Simulation summary

hexagonal BaTiO3 (P63/mmc) | r²SCAN | calculated smallest direct gap 2.24 eV; vs experimental value: BaTiO3 (P4mm): smallest direct gap = 3.05 eV (298 K, optical absorption)
KOTl (C2/m) | r2SCAN+rVV10 | calculated smallest direct gap 2.11 eV | calculated band gap including spin-orbit coupling 1.43 eV
InO$_{6}$SbZn$_{2}$ (R3) | r²SCAN | calculated smallest direct gap 1.94 eV | calculated band gap including spin-orbit coupling 1.92 eV
NASICON-type O$_{12}$P$_{3}$TlZr$_{2}$ | r²SCAN | calculated smallest direct gap 5.11 eV | calculated band gap including spin-orbit coupling 4.93 eV
CdMg$_{4}$Se$_{5}$ (P3m1) | r2SCAN+rVV10 | calculated smallest direct gap 2.16 eV
BaF$_{7}$P (P$\bar{1}$) | r²SCAN | calculated smallest direct gap 7.39 eV
Y3BiO7 (Cmcm) | r²SCAN | calculated smallest direct gap 2.15 eV | calculated band gap including spin-orbit coupling 1.95 eV
double perovskite Ba$_{2}$LuNbO$_{6}$ | r²SCAN | calculated smallest direct gap 3.47 eV
YBiV2O8 (I-4m2) | r²SCAN | calculated smallest direct gap 3.40 eV | calculated band gap including spin-orbit coupling 3.02 eV; vs experimental value: Bi0.5Y0.5VO4 (alloy, I41/amd): band gap = 2.7 eV (diffuse reflectance onset)
O$_{2}$ScSeY (P2$_{1}$/m) | r²SCAN | calculated smallest direct gap 3.34 eV
Cr$_{2}$Ge$_{3}$O$_{12}$Sr$_{3}$ garnet | r2SCAN+U | calculated smallest direct gap 3.35 eV
Ca$_{3}$O$_{3}$S$_{4}$V$_{2}$ (P6$_{3}$) | r²SCAN | calculated smallest direct gap 0.24 eV
TbCl2F (C2/c, no. 15) | r²SCAN (remark: 4f levels left out) | calculated smallest direct gap 5.43 eV
CuAlSnS4 (Imma) | r²SCAN | calculated smallest direct gap 0.87 eV | calculated band gap including spin-orbit coupling 0.85 eV
HgP2 (Pna21) | r²SCAN | calculated smallest direct gap 1.57 eV | calculated band gap including spin-orbit coupling 1.47 eV | calculated lowest direct bandgap including spin-orbit interaction 1.58 eV
A-site-ordered perovskite ErCu3Fe4O12 | r2SCAN+U (remark: 4f levels left out) | calculated smallest direct gap 0.95 eV
CuF3 (R-3c) | r²SCAN | calculated smallest direct gap 1.88 eV
GaO$_{4}$Ta (C2/m) | r²SCAN | calculated smallest direct gap 4.45 eV | calculated band gap including spin-orbit coupling 4.26 eV; vs experimental value: GaO4Ta (P2/c): band gap = 4.61 eV (powder, diffuse reflectance)
La$_{5}$Mo$_{4}$O$_{16}$ (P1) | r2SCAN+U | calculated smallest direct gap 1.61 eV
Mg$_{3}$O$_{4}$Zn (R$\bar{3}$m) | r²SCAN | calculated smallest direct gap 4.14 eV
AlCe$_{3}$MgS$_{7}$ (P6$_{3}$) | r²SCAN | calculated smallest direct gap 0.90 eV
PtIn6Si2O9 (Fm-3m) | r²SCAN | calculated smallest direct gap 2.25 eV | calculated band gap including spin-orbit coupling 2.16 eV
Li$_{16}$N$_{8}$OTa$_{2}$ (R$\bar{3}$) | r²SCAN | calculated smallest direct gap 4.04 eV | calculated band gap including spin-orbit coupling 3.94 eV
BiS$_{2}$Tl (R$\bar{3}$m) | r2SCAN+rVV10 | calculated smallest direct gap 0.60 eV | calculated band gap including spin-orbit coupling 0.08 eV; vs experimental value: band gap = 0.4 eV
Ba$_{3}$O$_{6}$Y$_{2}$ (I4/mmm) | r²SCAN | calculated smallest direct gap 3.00 eV
Bi3ZrNbO9 (P21) | r²SCAN | calculated smallest direct gap 3.47 eV | calculated band gap including spin-orbit coupling 2.86 eV
Mg$_{2}$Nb$_{2}$O$_{7}$ (P$\bar{1}$) | r²SCAN | calculated smallest direct gap 3.93 eV
NNaSn (P6$_{3}$mc) | r2SCAN+rVV10 | calculated smallest direct gap 1.78 eV | calculated band gap including spin-orbit coupling 1.49 eV
CMnO3 (P2/c) | r2SCAN+U | calculated smallest direct gap 4.30 eV
CrF$_{4}$Tl (C2/c) | r2SCAN+U | calculated smallest direct gap 3.22 eV | calculated band gap including spin-orbit coupling 3.08 eV
BaMo$_{2}$O$_{11}$Se$_{2}$ (Cmc2$_{1}$) | r²SCAN | calculated smallest direct gap 2.86 eV
Cs$_{2}$IrNa$_{2}$O$_{4}$ (C2/m) | r²SCAN | calculated smallest direct gap 0.89 eV | calculated band gap including spin-orbit coupling 0.73 eV